{"compound": "α-molybdenum diboride", "system": "at 5 GPa", "lab value": "MoB2 (P6/mmm) at ambient pressure: volume = 8.14 Å³/atom (diffraction)", "method": "DFT (PBE)", "cell volume per atom [Å^3/atom]": 8.6}